Calculated properties

compound, space group, method, spin moment at the Ru site [Bohr magnetons], lab value
ruthenium dioxide (RuO2), #205, B3LYP, 1.04, -
Ba4Ru3O10, Cmce, revPBE+D3, 0.81, "ordered moment = 1 μB (for Ru, neutron powder diffraction)"